Simulation summary

We ran HSE on tetragonal LaCdZnAl2 (I-4m2, #119) and found that its atomic volume is 21.8 Å^3/atom.

We ran GGA-PBEsol on trigonal MgPb2Se3 (P-3m1, #164) (+2.4% biaxial strain in the (0001) plane) and found that its atomic volume is 26.3 Å^3/atom.

When palmierite-type barium orthovanadate is calculated with revTPSS, the atomic volume is 15.9 Å^3/atom. In the lab, Ba3V2O8 (R-3m) shows a volume of 15.88 Å³/atom (diffraction).

When trigonal Sn3Se4Te2 (P-3m1, #164) is calculated with r2SCAN+rVV10, the atomic volume is 28.3 Å^3/atom.

We ran GGA-PBEsol on trigonal CsHgBiF6 (P312, #149) and found that its atomic volume is 23.0 Å^3/atom.

We ran r²SCAN on hexagonal Zr2AgAuZn2 (P-6m2, #187) (at 5 GPa) and found that its atomic volume is 17.0 Å^3/atom.

We ran MACE-MPA-0 (machine-learned potential) on InFeB2O6 (R-3) (remark: not the ground state) and found that its atomic volume is 10.0 Å^3/atom.

We ran BEEF-vdW on Co3Ag2Al (C2/m) and found that its atomic volume is 14.1 Å^3/atom.

When monoclinic Rb2AcBiS4 (P2/m, #10) (at 4 GPa) is calculated with r2SCAN+SOC, the atomic volume is 28.5 Å^3/atom.

When orthorhombic strontium peroxide (Immm, #71) (at 2.5 GPa) is calculated with r²SCAN, the atomic volume is 14.9 Å^3/atom. In the lab, SrO2 (I4/mmm) at ambient pressure shows a volume of 13.76 Å³/atom (diffraction).

When orthorhombic BaMg3O4 (Cmmm, #65) is calculated with PBEsol+D3(BJ), the atomic volume is 12.2 Å^3/atom.

When In3GaSe4 (R3m) (+1.6% uniaxial strain along [11-20]) is calculated with HSE06+D3(BJ), the atomic volume is 27.1 Å^3/atom.